DFT results

Calculations on Sc3Co2In4 (P-6) with DFT-HSE06 yield a DOS near EF (about ±0.4 eV) of 0.292 states/eV per atom, a DOS spin polarization near EF of 4.82 % and a maximum site-projected spin moment of 1.344 Bohr magnetons.

With DFT-r2SCAN, we obtain for the point defect Ti_Hf in Hf4Mn (I4/m, No. 87) (1 in every 20 substituted) a DOS near EF (about ±0.4 eV) of 0.883 states/eV per atom.

With DFT-r2SCAN, we obtain for Au5Ba (P6/mmm, No. 191) a cell volume per atom of 23.2 Å3/atom. In the lab, Au5Ba (P6/mmm) shows a volume of 21.23 Å³/atom (diffraction).

Calculations on Ni3Rh2 (R-3m, No. 166) with LDA (VWN) yield a magnetization M of 0.57 μB per atom.

With DFT-HSE06, we obtain for the point defect C_O in La5OSn3 (P63/mcm, No. 193) (1 in every 4 substituted) (remark: doubtful: it includes the strain energy of another functional's geometry) a substitution energy E_sub of 5.14 eV.

With DFT-r2SCAN, we obtain for the point defect Pb_Ir in Ir3Nb (Pm-3m, No. 221) (1 in every 24 substituted) a DOS near EF (about ±0.4 eV) of 0.390 states/eV per atom.

Calculations on FeGa12Mn (Amm2, No. 38) with optB86b-vdW yield a DOS near EF (about ±0.4 eV) of 0.393 states/eV per atom.

With PET-OMat-S (machine-learned potential), we obtain for the (100) facet of Fe2MnNi3 (C2/m, No. 12) (thickness t = 7.4 Å) an E_surf of 2.42 J m-2.

With DFT-PBEsol, we obtain for the point defect Sc_Hf in a sheet of HfS2Te2Zr (1 in every 6 substituted) a substitution energy E_sub of -0.35 eV.

With DFT-HSE06, we obtain for the neutral point defect V_Sb in AsCs2Li4Sb (Pmm2, No. 25) (32-atom simulation cell, with respect to the elemental phases) (remark: doubtful: it includes the strain energy of another functional's geometry) an E_form of 4.04 eV.

With optPBE-vdW, we obtain for the point defect Pb_Bi (site 2 of 3) in Bi3SbSe3Te3 (Cm, No. 8) (1 in every 9 substituted) a substitution energy E_sub of 0.08 eV.

With DFT-r2SCAN, we obtain for NbSbZr (Fmmm, No. 69) a Debye temperature (elastic) of 281.6 K.